Computed values

Within PET-OMat-S (machine-learned potential), ε-FeSi-type nickel monosilicide (+2% uniaxial strain along [001]) is found to have a volume of 11.5 Å³/atom. Experimentally, unstrained NiSi (Pnma) has a volume of 12.15 Å³/atom (diffraction).